DFT results

GeSi2 (space group #156), -2% [0001] uniaxial strain by GGA-PBEsol => lattice constant a 3.917 Å, cell parameter along the c axis 9.357 Å, mass density 3.440 g/cm³, mean nearest-neighbour (NN) spacing 2.360 Å, shortest Ge nearest-neighbour distance 2.376 Å, maximum distance from Ge to its first-shell neighbors 2.391 Å
TaTi2CrC4 (space group #65), -1% [001] uniaxial strain by GGA-PBE => lattice constant a 6.097 Å, b 8.647 Å, cell parameter along the c axis 3.042 Å, mass density 7.801 g/cm³, mean nearest-neighbour (NN) spacing 2.138 Å, shortest Cr nearest-neighbour distance 2.114 Å
Ge2SSe (space group #31) by rev-vdW-DF2 => lattice constant a 3.787 Å, b 10.82 Å, cell parameter along the c axis 4.354 Å, mass density 4.772 g/cm³, mean nearest-neighbour (NN) spacing 2.514 Å
Ta2O5 (space group #65), +0.75% [010] uniaxial strain by GGA-PBEsol => lattice constant a 3.829 Å, b 13.12 Å, cell parameter along the c axis 3.865 Å, mass density 7.560 g/cm³, mean nearest-neighbour (NN) spacing 1.938 Å, shortest Ta nearest-neighbour distance 1.909 Å [expt.: unstrained Ta2O5 (L (β), orthorhombic, P21212): density = 8.31 g/cm³ (11-fold superstructure cell, X-ray density)]
Zn3Sb2 (space group Pn-3m) by r²SCAN => lattice constant a 6.280 Å, mass density 5.895 g/cm³, mean nearest-neighbour (NN) spacing 2.719 Å, shortest Sb nearest-neighbour distance 2.719 Å, maximum distance from Sb to its first-shell neighbors 2.719 Å [expt.: Zn3Sb2 (orthorhombic): density = 6.33 g/cm³]
Al2In2PAs3 (space group #6) by DFT-LDA => lattice constant a 5.775 Å, b 4.081 Å, cell parameter along the c axis 8.186 Å, mass density 4.642 g/cm³, mean nearest-neighbour (NN) spacing 2.449 Å, β (conventional cell) 90.11 deg
CsCl-type GaCo, +0.8% [111] uniaxial strain by GGA-PBE => lattice constant a 2.885 Å, mass density 8.895 g/cm³, mean nearest-neighbour (NN) spacing 2.493 Å, shortest Co nearest-neighbour distance 2.493 Å, maximum distance from Co to its first-shell neighbors 2.515 Å, average strain perpendicular to the loading direction -0.200 % [expt.: unstrained GaCo (Pm-3m): a = 2.878 Å (diffraction)]
GaInAs2 (space group #156) by GGA-PBE => lattice constant a 4.212 Å, cell parameter along the c axis 6.954 Å, mass density 5.198 g/cm³, mean nearest-neighbour (NN) spacing 2.544 Å
SnSi9 (space group I-4m2), -1% uniaxial strain along [001] by GGA-PBEsol => lattice constant a 3.929 Å, cell parameter along the c axis 27.47 Å, mass density 2.908 g/cm³, mean nearest-neighbour (NN) spacing 2.380 Å, shortest Si nearest-neighbour distance 2.358 Å, maximum distance from Si to its first-shell neighbors 2.531 Å
SiO2 (space group P6222), +1% biaxial strain in the (0001) plane by GGA-PBEsol => lattice constant a 5.137 Å, cell parameter along the c axis 5.499 Å, mass density 2.382 g/cm³, mean nearest-neighbour (NN) spacing 1.620 Å, shortest O nearest-neighbour distance 1.620 Å, maximum distance from O to its first-shell neighbors 1.620 Å [expt.: unstrained SiO2 (high-quartz, P6222): a = 5.038, c = 5.46 Å; unstrained SiO2 (β-quartz, P6222): density = 2.53 g/cm³ (high-temperature phase)]
AlGa7N2P6 (space group #160) by GGA-PBE => lattice constant a 3.728 Å, cell parameter along the c axis 73.34 Å, mass density 4.114 g/cm³, mean nearest-neighbour (NN) spacing 2.223 Å
Sn2Zn2Ba (space group #129), biaxially strained by +1% in the (001) plane by GGA-PBEsol => lattice constant a 4.781 Å, cell parameter along the c axis 10.99 Å, mass density 6.686 g/cm³, mean nearest-neighbour (NN) spacing 2.885 Å, shortest Zn nearest-neighbour distance 2.651 Å, maximum distance from Zn to its first-shell neighbors 2.802 Å [expt.: unstrained Sn2Zn2Ba (CaBe2Ge2 type, P4/nmm): density = 6.63 g/cm³ (measured density); unstrained Sn2Zn2Ba (P4/nmm): a = 4.69, c = 11.33 Å (diffraction)]
In2Ga3AlSb6 (space group Pmm2) by GGA-PBEsol => lattice constant a 4.422 Å, b 13.29 Å, cell parameter along the c axis 6.262 Å, mass density 5.397 g/cm³, mean nearest-neighbour (NN) spacing 2.686 Å
rhombohedral NbKO3 (space group #160) by GGA-PBEsol => lattice constant a 5.657 Å, cell parameter along the c axis 6.946 Å, mass density 4.659 g/cm³, mean nearest-neighbour (NN) spacing 2.073 Å, shortest Nb nearest-neighbour distance 1.902 Å, maximum distance from Nb to its first-shell neighbors 2.111 Å [expt.: NbKO3 (perovskite type): density = 4.62 g/cm³ (X-ray cell volume)]
CoZr4Si (space group #124) by GGA-PBE => lattice constant a 6.527 Å, cell parameter along the c axis 5.346 Å
SiGe (space group #156), biaxially strained by +0.8% in the (0001) plane by GGA-PBE => lattice constant a 3.993 Å, cell parameter along the c axis 12.96 Å, mass density 3.740 g/cm³, mean nearest-neighbour (NN) spacing 2.416 Å, shortest Ge nearest-neighbour distance 2.428 Å, maximum distance from Ge to its first-shell neighbors 2.504 Å